- beta-BeO: HSE06 cell volume per atom 7 A^3/atom; vs measured: volume 6.97 Å³/atom (diffraction)
- BeZnTe₂ (beryllium zinc telluride) in I4̄2d, No. 122: MS0 reciprocal of the direction-averaged inverse hole effective mass 0.275 m_e, ΔE relative to P4̄m2 -12.54 meV atom⁻¹